When a (110)-oriented BaSr₂CrF₈ surface (P1̄) (3.5 Å film) is calculated with DFT-PBEsol, the largest atomic spin magnetic moment is 3.153 μB.
We ran DFT-PBEsol on the Mo_Y defect in M-YNbO₄ (1 in 4) (remark: doubtful: differences from other cells or methods may come from unequal k-meshes, smearings or other settings) and found that its largest atomic spin magnetic moment is 1.690 μB.
When Ba₂UMnO₆ (Fm3̄m) is calculated with DFT-HSE06, the largest atomic spin magnetic moment is 4.444 μB.
We ran r2SCAN+rVV10 on Cu₄CoSi₂S₇ (C2) (remark: not the ground state) and found that its largest atomic spin magnetic moment is 2.307 μB.
We ran DFT-HSE06 on Cs2RbMnO4 (Imm2) and found that its largest atomic spin magnetic moment is 1.646 μB.
When the (001) surface of monoclinic wolframite-type CuWO4 (P2/c) (5.0 Å film) is calculated with DFT-r2SCAN (remark: not the ground state), the largest atomic spin magnetic moment is 0.681 μB.
When the Sb_Te defect (4-fold site) in K₂Te₅ (C2/m) (1 in 20) is calculated with PBEsol0, the largest atomic spin magnetic moment is 0.082 μB.
We ran PBEsol+U+SOC on a (010)-oriented Cr₂Ag₂SbS₆ surface (C2/m) (10.7 Å film) and found that its largest atomic spin magnetic moment is 3.098 μB and its highest atom-resolved orbital moment m_L in absolute value is 0.027 μB.
We ran r2SCAN+D3(BJ)-ATM on CaCuW₂O₈ (P1̄) and found that its largest atomic spin magnetic moment is 0.684 μB.
We ran PBEsol+SOC on ScNi2AsO6 (R3) and found that its largest atomic spin magnetic moment is 1.415 μB and its highest atom-resolved orbital moment m_L in absolute value is 0.122 μB.
When a neutral Cd vacancy (6-fold site) in CdZnSiO4 (Cm) (28-atom cell) is calculated with DFT-r2SCAN, the largest atomic spin magnetic moment is 0.294 μB.
When a (112̄0)-oriented PdNiF₂ surface (R3̄m) (5.7 Å film) is calculated with DFT-HSE06, the largest atomic spin magnetic moment is 1.774 μB.
When the (10-10) surface of KFeMo2O8 (P-3m1) (4.9 Å film) is calculated with DFT-HSE06 (remark: doubtful: the cell's symmetry or starting geometry may have kept it from a lower structure), the largest atomic spin magnetic moment is 2.843 μB.
We ran DFT-r2SCAN on Ba₃NiO₄ (R3̄c) and found that its largest atomic spin magnetic moment is 1.373 μB.
We ran DFT-r2SCAN on the Ru_Nb defect in KNbO₃ (Amm2) (1 in 8) (remark: doubtful) and found that its largest atomic spin magnetic moment is 1.554 μB.
We ran BLYP on a (110)-oriented Cs₂MnBr₆ surface (Fm3̄m) (11.2 Å film) and found that its largest atomic spin magnetic moment is 3.066 μB.
We ran PBEsol+SOC on a (112̄0)-oriented La₂ZnVO₆ surface (R3̄) (5.6 Å film) and found that its largest atomic spin magnetic moment is 0.892 μB and its highest atom-resolved orbital moment m_L in absolute value is 0.018 μB.
We ran DFT-HSE06 on the (11-20) surface of SrRuFeO6 (P312) (10.1 Å film) and found that its largest atomic spin magnetic moment is 3.017 μB.
We ran r2SCAN+rVV10 on RbMgCrF₆ (P312) and found that its largest atomic spin magnetic moment is 2.554 μB.
When the Zn_N defect in AgBC₄N₄ (P4̄3m) (1 in 16) is calculated with DFT-r2SCAN (remark: doubtful), the largest atomic spin magnetic moment is 0.742 μB.
We ran DFT-HSE06 on a (112̄0)-oriented Ru₂CoNi₂Al₃ surface (R3m) (10.2 Å film) and found that its largest atomic spin magnetic moment is 2.396 μB.
When the (11-20) surface of LiUO3 (R3c) (5.4 Å film) is calculated with DFT-r2SCAN, the largest atomic spin magnetic moment is 1.094 μB.
We ran DFT-r2SCAN on ZnB₂CrO₆ (R3̄) and found that its largest atomic spin magnetic moment is 1.891 μB.
When the Srᵢ⁰ defect in LiSrCrF₆ (P312) (27-atom cell) is calculated with DFT-PBEsol (remark: doubtful: two programs disagree under PBEsol), the largest atomic spin magnetic moment is 2.890 μB.
When Ba₃HfFe₂O₉ (P3̄m1) is calculated with SCAN+rVV10, the largest atomic spin magnetic moment is 3.463 μB.
When Ga2MnWO8 (Cmmm) is calculated with PBEsol+U, the largest atomic spin magnetic moment is 2.904 μB.
When double perovskite NaLa₂RuO₆ is calculated with GAM (remark: not the ground state), the largest atomic spin magnetic moment is 2.034 μB. Experiment gives it an ordered moment of 1.87 μB (for Ru, at 4 K, by neutron diffraction, on a powder).
When Co₃In₂O₈ (C2/m) is calculated with HSE12s, the largest atomic spin magnetic moment is 0.294 μB.
When a neutral Ti-on-Nb antisite (4-fold site) in ZnTiNb2O8 (P2) (24-atom cell) is calculated with mBEEF (remark: doubtful: the cell's symmetry or starting geometry may have kept it from a lower structure), the largest atomic spin magnetic moment is 0.223 μB.
We ran r2SCAN+rVV10 on La₃NiAlS₇ (P6₃) (remark: not the ground state) and found that its largest atomic spin magnetic moment is 1.420 μB.
We ran DFT-r2SCAN on a (101)-oriented Ruddlesden-Popper Sr₃Fe₂O₆ surface (7.5 Å film) (remark: not the ground state) and found that its largest atomic spin magnetic moment is 3.854 μB.
We ran rVV10 on an atomically thin sheet of CrPS₃Te (C2/m) (2 layers) and found that its largest atomic spin magnetic moment is 2.729 μB.